Ca$_{5}$Sn$_{2}$As$_{6}$ (No. 12) / DFT (r2SCAN) / formation energy -0.96 eV atom⁻¹
Zr$_{2}$SiO$_{6}$ (No. 88) / DFT (r2SCAN) / formation energy -3.44 eV atom⁻¹
ZrAl$_{2}$ (No. 74) / DFT (r2SCAN) / formation energy -0.56 eV atom⁻¹; vs experiment: ZrAl2 (C14 Laves, MgZn2 type (hP12), P63/mmc): formation enthalpy = -0.5835 eV/atom (298 K, solution calorimetry in liquid Al)
Ca$_{3}$OBr$_{6}$ (No. 147) / r2SCAN+rVV10 / formation energy -2.07 eV atom⁻¹
La$_{2}$O$_{3}$ (No. 115) / DFT (r2SCAN) / formation energy -3.52 eV atom⁻¹; vs experiment: La2O3 (P-3m1): formation enthalpy = -1795 kJ/mol
CrSbSe$_{3}$ (No. 62) / r2SCAN+rVV10 / formation energy -0.59 eV atom⁻¹
AlReO$_{4}$ (No. 13) / DFT (r2SCAN) / formation energy -2.30 eV atom⁻¹
CdGe$_{2}$O$_{5}$ (No. 2) / DFT (r2SCAN) / formation energy -1.71 eV atom⁻¹
Ag$_{2}$MnTeO$_{6}$ (No. 163) / r2SCAN+U+rVV10 / formation energy -1.11 eV atom⁻¹
BaAl$_{2}$As$_{2}$ (No. 194) / DFT (r2SCAN) / formation energy -0.78 eV atom⁻¹
KLiSiAs$_{2}$ (No. 70) / DFT (r2SCAN) / formation energy -0.60 eV atom⁻¹
Be$_{5}$O$_{4}$Te (No. 113) / DFT (r2SCAN) / formation energy -2.29 eV atom⁻¹
Zr$_{5}$Pt$_{2}$In$_{4}$ (No. 62) / DFT (r2SCAN) / formation energy -0.72 eV atom⁻¹
BaAgPoF (No. 129) / r2SCAN+rVV10 / formation energy -2.08 eV atom⁻¹
Pt$_{2}$OS (No. 115) / HSEsol / formation energy -0.56 eV atom⁻¹
Y2Bi4S9 (C2/m) / r2SCAN+rVV10 / formation energy -1.06 eV atom⁻¹